Calculated properties

Crystal & Space group & System & Theory & Minimum direct G0W0 band gap (r2SCAN starting point) [eV] & Offset of the smallest direct gap above the band gap in G0W0 starting from r2SCAN [eV] & experiment \\
\hline
LaAcO$_2$Te & Cmcm & start: r²SCAN & G0W0@r2SCAN & 3.71 & 0.09 & - \\
wurtzite ZnTe & P63mc & - & G0W0@r2SCAN & 2.54 & 0.00 & ZnTe (P63mc): band gap = 2.3 eV (nanostructure, micro-photoluminescence of single nanowires at room temperature) \\